Calculated properties

With r2SCAN, we obtain for the (10-10) surface of BaMnP2Se8 [P-3] (5.3 Å film) (remark: doubtful) a magnetic moment of 0.3 μB per atom.

With PBEsol, we obtain for tetragonal VFeIrRh [#119] (remark: doubtful) a lattice constant a of 3.791 Å and a lattice constant c of 7.160 Å.

With r²SCAN+rVV10, we obtain for the (101) surface of Sc5Zn4Al [P4/mmm] (9.7 Å film) a density of states within about 0.2 eV of the Fermi level of 0.914 states/eV per atom.

With HLE17, we obtain for neutral V$_{\mathrm{S}}$ (next to 3 Cd and 1 Mg) in trigonal MgCdS$_2$ [#156] (32-atom cell) a calculated widest gap near the Fermi level of 1.678 eV and a calculated gap between filled and empty levels of 1.678 eV.

With r²SCAN+D3(BJ), we obtain for neutral V$_{\mathrm{Sn}}$ in trigonal La$_2$SnI$_2$ [#164] (35-atom cell, from the pure elements) (remark: doubtful) a formation energy of 3.0 eV.

With optB88-vdW, we obtain for a nanosheet of rhombohedral BiAsSe$_3$ [#160] (1 layer) a formation energy of -0.2 eV per atom.

With AK13, we obtain for V substituting for Zn in ilmenite-type ZnTiO3 [R-3] (1 in 14) a net spin moment of the cell of 2.996 μB and a largest spin moment on one atom of 2.517 μB.

Calculations on trigonal germanium(II) sulfide [#156] with LDA yield a volume of 21 Å³ per atom. As measured, GeS (Pnma) has a volume of 20.54 Å³/atom (diffraction).

Calculations on Re$_{\mathrm{Ta}}$ in monoclinic Sr$_2$ScTaO$_6$ [#12] (1 in 4) with r²SCAN+rVV10 yield a substitution energy of 5.7 eV.

With r2SCAN, we obtain for Ir$_{\mathrm{Co}}$ in hexagonal LaCo [#194] (1 in 16) (remark: doubtful: it includes the strain energy of another functional's geometry) a substitution energy of -1.6 eV.

With PBEsol, we obtain for W$_{\mathrm{Cu}}$ in orthorhombic SrCuO$_2$ (1 in 8) a substitution energy of -0.9 eV.

With PBEsol, we obtain for BaSrLa8Mg2 [I4/mmm] a volume of 35 Å³ per atom.

With LDA, we obtain for Ge$_{\mathrm{Sn}}$ in orthorhombic Ti$_5$Ga$_2$Sn [#69] (1 in 4) a density of states within about 0.4 eV of the Fermi level of 1.275 states/eV per atom.

With HSE06, we obtain for tetragonal LaRu$_2$SiAs(100) surface [#107] (10.5 Å film) a work function of 4.1 eV.

With SG4, we obtain for monoclinic Nb$_2$W$_2$Mo$_3$(001) surface [#12] (14.1 Å film) (remark: doubtful: it includes the strain energy of another functional's geometry) a surface energy of 3.7 J/m².

Calculations on a neutral Ca vacancy in Ca2TiO4 [Fddd] (28-atom cell, from the pure elements) with PBEsol yield a formation energy of 9.6 eV.

Calculations on a slab cut parallel to the (110) plane of TaPt$_5$ (about 14 Å thick ({311} on the underlying cubic axes), with Ni for the outermost Pt) with r2SCAN yield a work function of 4.9 eV.

Calculations on neutral V$_{\mathrm{Ru}}$ in orthorhombic Nb$_2$RuPd$_5$ [#55] (32-atom cell, from the pure elements) with r2SCAN yield a formation energy of 2.4 eV.

With BEEF-vdW, we obtain for neutral F$_{\mathrm{i}}$ in rhombohedral In$_4$GaAl$_2$As$_7$ [#160] (42-atom cell) a calculated gap between filled and empty levels of 0.000 eV.

Calculations on tetragonal Ag$_8$Al(100) surface [#139] (4.3 Å film) with PBEsol (remark: doubtful) yield a density of states within about 0.2 eV of the Fermi level of 0.252 states/eV per atom.

Calculations on a (100) film of ScPd2Cu (about 10 Å thick ({110} on the underlying tetragonal axes)) with r2SCAN yield a work function of 3.9 eV.

With HSE06, we obtain for Cd$_{\mathrm{Sn}}$ in romarchite (stannous oxide) (1 in 16) (remark: doubtful: it includes the strain energy of another functional's geometry) a substitution energy of 0.7 eV.

With r2SCAN, we obtain for neutral Si$_{\mathrm{Ga}}$ in hexagonal BaCaGa$_2$Si$_2$ [#194] (36-atom cell) a mean outward shift of the defect site's first shell of neighbours of -0.006 Å and a largest shift of a host atom of 0.217 Å.

Calculations on a neutral Ni-on-Co antisite in Ti2CoNi2Si4 [P3m1] (36-atom cell) with SOGGA yield a density of states within about 0.4 eV of the Fermi level of 0.296 states/eV per atom.